Computed values

TaTe4 (space group P4/mcc, no. 124)
functional: DFT-PBE
lattice constant a: 6.614 Å
lattice constant c: 6.911 Å
density: 7.595 g/cm³
mean distance to the nearest neighbour: 2.894 Å
shortest distance between two atoms: 2.894 Å
experiment: a = 6.51, c = 6.81 Å (powder X-ray diffraction)